inverse Heusler GaNiFe2 by r2SCAN+rVV10 -> volume 12 Å³ per atom; vs expt.: GaNiFe2 (Fm-3m): volume 12.07 Å³/atom (diffraction)
CaCu4Bi2 [R-3m] by SOGGA -> density of states within about 0.2 eV of the Fermi level 0.336 states/eV per atom
Ca3Al2Te6 [R3], -1% biaxial strain in the (0001) plane by PBEsol -> lattice constant a 8.502 Å, lattice constant c 19.00 Å, density 3.937 g/cm³, mean distance to the nearest neighbour 2.726 Å, shortest distance from Al to its first shell of neighbours 2.571 Å, longest distance from Al to its first shell of neighbours 2.707 Å
rhombohedral LuRb3Cl6 [R-3, No. 148] by r2SCAN (remark: doubtful: two programs disagree under PBEsol) -> calculated smallest direct gap 5.840 eV